According to DFT (LDA), Pt13B2 in P-1 has a magnetic moment of 0.00 μB/atom.

According to band alignment in G0W0 (on r²SCAN's bands), the (110) surface of zinc-blende GaAs in F-43m has a G₀W₀ ionisation potential (IP) of 5.74 eV and an E_vac − E_CBM (G_0W_0) of 4.16 eV. Measurements on the (110) surface of GaAs (F-43m) find an ionisation energy of 5.47 eV (single crystal, (110) face, cleaved surface, photoelectric yield spectra) and an electron affinity of 4.07 eV (single crystal, (110) face, photoelectric threshold minus gap).

According to DFT-r2SCAN, ScPdSn in P-62c has a mean atomic volume of 19.4 A^3/atom.

According to r²SCAN+U, VMnO4 in Cmcm has a heat of formation of -2.18 eV per atom.

According to r²SCAN+U, Mn2PrO5 in Pbam (remark: 4f moments left out) has a site magnetic moment (max.) of 3.28 Bohr magnetons, a volume magnetization μ_0M of 0.00 T and an energy advantage of parallel spin alignment over the best alternative arrangement of -3 meV per magnetic atom.

According to RPBE, the (021) surface of Fe5Ni3 in Cmmm (slab: large) has an E_ads(O) from RPBE of -0.616 eV.

At the r²SCAN+U level, NiTeO3 in Pnma shows a site magnetic moment (max.) of 1.70 Bohr magnetons, a volume magnetization μ_0M of 0.00 T and an energy advantage of parallel spin alignment over the best alternative arrangement of -23.9 meV per magnetic atom. In the lab, it shows an ordered moment of 1.88 μB (for Ni, along b, 2.5 K, neutron powder diffraction).

At the DFT-r2SCAN level, a (001)-oriented surface of SnHo2Te in I41/amd shows a specific surface energy of 0.62 J/m2.